Simulation summary

ordered In0.75Al0.25N (space group R3m); r²SCAN+D3(BJ); atomic volume: 14.1 Å³ per atom
LiBeSb (space group P63mc); WC; atomic volume: 16.7 Å³ per atom [measured: volume = 16.78 Å³/atom (diffraction)]
Y2GeO5 (space group Cmc21), -1% biaxial strain in the (001) plane; DFT (r2SCAN); atomic volume: 13.2 Å³ per atom [measured: unstrained Y2GeO5 (C2/c): volume = 14.09 Å³/atom (300 K, diffraction)]
LaScSe2 (space group R3m); mBEEF; atomic volume: 24.5 Å³ per atom
BeCd2Zn5Se8 (space group R3m); MACE-MPA-0 (machine-learned potential); atomic volume: 24.4 Å³ per atom
Sn3Si4C3 (space group R3m), +1% biaxial strain in the (0001) plane; DFT (LDA); atomic volume: 17.1 Å³ per atom
cubic spinel Zn2GeO4; DFT (r2SCAN); atomic volume: 10.3 Å³ per atom [measured: Zn2GeO4 (R-3): volume = 13.41 Å³/atom (diffraction)]
YFe2GeSi (space group I4mm), (001) biaxial strain, ε = +1.5%; hybrid DFT (HSE06) (remark: doubtful: it relaxed to a cell whose proportions differ from the given one's by over 8%); atomic volume: 16.9 Å³ per atom
L10 NiFe (space group P4/mmm), (110) biaxial strain, ε = +1.5%; DFT (LDA); atomic volume: 10.4 Å³ per atom [measured: unstrained NiFe (P4/mmm): volume = 11.49 Å³/atom (diffraction)]
RbTlSb2S4 (space group C2); r²SCANh+SOC; atomic volume: 30.7 Å³ per atom
cubic TiF3; MS1; atomic volume: 15.3 Å³ per atom [measured: TiF3 (R-3c): volume = 14.53 Å³/atom (diffraction)]
ZnSe (space group Fm-3m), (001) biaxial strain, ε = +1%; HSE03; atomic volume: 19.2 Å³ per atom [measured: unstrained ZnSe (F-43m): volume = 22.55 Å³/atom (diffraction)]
Y2PdAg (space group Fm-3m); hybrid DFT (HSE06); atomic volume: 22.8 Å³ per atom
In3AlSb2As2 (space group Pmm2); r²SCAN+SOC; atomic volume: 30.2 Å³ per atom
Ca2Cu2PAs (space group P-6m2), uniaxially strained by +1.6% along [1-100]; hybrid DFT (HSE06); atomic volume: 19.5 Å³ per atom
Sc3NbO (space group Pm-3m); MS-PBEl; atomic volume: 17.7 Å³ per atom